Calculated properties

Ag3F8 (P21/c)
functional: r2SCAN
remark: the magnetic order is undecided
maximum local magnetic moment: 0.54 Bohr magnetons
magnetisation μ0M: 0.00 T
lowest energy among non-FM spin configurations, referenced to FM: -1 meV per magnetic atom

Li3Ni2CoO6 (C2/m)
functional: r2SCAN+U
calculated minimum direct energy gap: 0.51 eV

KNiAlF6 (Imma)
functional: r2SCAN+rVV10
net magnetic moment μ: 0.00 μB/atom

Mo4CrB14 (R-3m)
functional: PBE
net magnetic moment μ: 0.00 μB/atom

RbMg3Co2In6 (P6/mmm)
functional: r2SCAN
crystal density: 5.93 g/cm3
signed distance to the hull of all other phases (positive above): 56 meV per atom
cohesive energy (E_coh): 2.58 eV per atom
total DOS at the Fermi energy: 0.39 per eV per atom

Rb2Se2 (P-62m)
functional: HSE06
calculated Eg: 1.87 eV

TiNiGe (P6_3mc), spin-paired calculation
functional: r2SCAN
bulk modulus B: 157 GPa

Li2Mg(CO3)2 (P-1)
functional: HSE06
net magnetic moment μ: 0.00 μB/atom

gahnite (ZnAl2O4)
functional: PBE
crystal density: 4.46 g/cm3
signed distance to the hull of all other phases (positive above): -63 meV per atom
cohesive energy (E_coh): 5.52 eV per atom
observed: density = 4.62 g/cm³ (gahnite, 298 K)

beta-HfNBr (R-3m)
functional: r2SCAN
ε∞ (r2SCAN): 5.32

Pb2FeVO6 (P4mm)
functional: r2SCAN+U
crystal density: 7.75 g/cm3
total DOS at the Fermi energy: 0.05 per eV per atom

LiVTc2O6 (R3)
functional: r2SCAN+U
E_f: -2.02 eV per atom

Fe2Cr2O3F6 (R-3c)
functional: r2SCAN+U
average volume per atom: 12.1 Å³ per atom

LiFeCrF6 (Cmmm)
functional: r2SCAN+U
calculated Eg: 2.01 eV

CuCl2 (Cc)
functional: r2SCAN+rVV10
maximum altermagnetic spin splitting: 0.31 eV
avg. altermagnetic splitting ΔE_avg: 0.081 eV
energy of the lowest non-altermagnetic order relative to the lowest altermagnetic order: 1.6 meV per magnetic atom

Rb2U2O7 (P2_1/m)
functional: r2SCAN+rVV10
average volume per atom: 17.3 Å³ per atom
observed: Rb2U2O7 (P21/c): volume = 17.53 Å³/atom (diffraction)

TlAlAs2O6 (P312)
functional: r2SCAN+rVV10
E_f: -1.81 eV per atom

Tl2PdCl4 (P4/mmm)
functional: PBE
E_f: -0.88 eV per atom

half-Heusler ScPtSb (F-43m)
functional: HSE06
calculated Eg: 0.94 eV

VOICl6 (P-1)
functional: r2SCAN+D4
crystal density: 2.80 g/cm3
signed distance to the hull of all other phases (positive above): 42 meV per atom

KVO3 (Cmcm)
functional: r2SCAN
E_f: -2.53 eV per atom
observed: KVO3 (orthorhombic, Pbcm): formation enthalpy = -1170 kJ/mol

KCoO2 (P3121)
functional: r2SCAN+U
maximum local magnetic moment: 2.67 Bohr magnetons
magnetisation μ0M: 0.00 T
lowest energy among non-FM spin configurations, referenced to FM: -255 meV per magnetic atom

SrSiF6 (R-3m)
functional: r2SCAN
net magnetic moment μ: 0.00 μB/atom

cubic elpasolite Cs2NaLaBr6 (Fm-3m)
functional: r2SCAN
crystal density: 3.86 g/cm3
signed distance to the hull of all other phases (positive above): 14 meV per atom
cohesive energy (E_coh): 3.56 eV per atom
observed: Cs2NaLaBr6 (elpasolite): density = 3.93 g/cm³ (single crystal, Ce-doped)

Fe2Rh3O8 (C2/m)
functional: r2SCAN+U
E_f: -1.25 eV per atom

Cs2LiYSb2 (P4_2/nmc)
functional: r2SCAN
average volume per atom: 39.0 Å³ per atom

Ti2MnCu (P4/mmm)
functional: r2SCAN
net magnetic moment μ: 0.00 μB/atom

Li4IrGa2 (I4/mcm), spin-paired calculation
functional: r2SCAN
calculated Eg: 0.00 eV

Co3V3O8 (R-3m)
functional: r2SCAN
E_f: -2.04 eV per atom

Nb6RhGe (Pm-3)
functional: PBE
net magnetic moment μ: 0.00 μB/atom

EuOs2 (Fd-3m)
functional: r2SCAN
maximum local magnetic moment: 6.63 Bohr magnetons
magnetisation μ0M: 1.15 T
abs(P(EF)): 35 %

TiH (Fm-3m)
functional: PBE
crystal density: 4.04 g/cm3
signed distance to the hull of all other phases (positive above): 51 meV per atom
cohesive energy (E_coh): 4.10 eV per atom
total DOS at the Fermi energy: 1.00 per eV per atom